Simulation summary

formula; symmetry; system; theory; result; measured
α-calcium difluoride; -; at p = 20 GPa; PET-MAD-S 1.6 (machine-learned potential); volume 11.5 Å³ per atom; CaF2 (Fm-3m) at ambient pressure: volume = 13.59 Å³/atom (diffraction)
rorisite (CaFCl); P4/nmm; (001)-plane biaxial strain: +1.5%; DFT-r2SCAN; mean electron mass 0.65 electron masses; -